We ran HISS on In2Ga2AsSbP2 [Pm] (at 1 GPa) and found that its calculated lowest direct band-gap energy E$_{dir}$ is 1.110 eV.
When Ta$_3$AlC$_2$ MAX phase (+1.5% uniaxial strain parallel to [1$\bar{1}$00]) is calculated with PBEsol, the V/N is 13.1 Å³ per atom. Experiment gives unstrained Ta3AlC2 (P63/mmc) a volume of 13.18 Å³/atom (293 K, diffraction).
When orthorhombic La$_2$InGa$_3$Al$_4$ [Amm2] is calculated with r2SCAN, the ΔH$_f$ is -0.49 eV/atom.
We ran SevenNet-l3i5 (machine-learned potential) on rhombohedral CdIn$_2$PbO$_6$ [R3] and found that its lowest zone-center optical phonon frequency (negative if imaginary) is 89.83 cm-1.
We ran LDA on rhombohedral La$_2$AlGaO$_6$ [R$\bar{3}$] and found that its calculated lowest direct band-gap energy E$_{dir}$ is 4.341 eV.
We ran PBEsol on MgGeP2O8 [C2/m] and found that its electron effective mass m* is 0.57 mₑ.
We ran r2SCAN on tetragonal La$_2$SiO$_5$ [I4$_1$/amd] and found that its electron effective mass m* is 0.70 mₑ.
When tetragonal LaMn$_2$Ga$_2$ [I4/mmm] is calculated with r2SCAN (remark: not the ground state), the V/N is 20.6 Å³ per atom.
We ran SevenNet-l3i5 (machine-learned potential) on monoclinic Rb$_4$PdPtSe$_4$ [C2/m] and found that its shear sound speed (polycrystalline) is 1.450 km s⁻¹ and its Debye temperature Θ$_D$ from the average sound velocity is 154.3 K.
When hexagonal HfPtGa [P$\bar{6}$m2] is calculated with PBEsol+SOC, the V/N is 16.4 Å³ per atom.
We ran r²SCAN+D4 on LiO [C2/m] and found that its calculated lowest direct band-gap energy E$_{dir}$ is 3.505 eV. Measurements on LiO (P63/mmc) find an optical gap of 3.0 eV (powder, 295 K, UV/Vis diffuse reflectance).
We ran PET-OMAD-S (machine-learned potential) on orthorhombic Co$_2$PtNiAlSi [I2$_1$2$_1$2$_1$] ((100) in-plane biaxial strain of -0.5%) and found that its lowest zone-center optical phonon frequency (negative if imaginary) is 84.67 cm-1.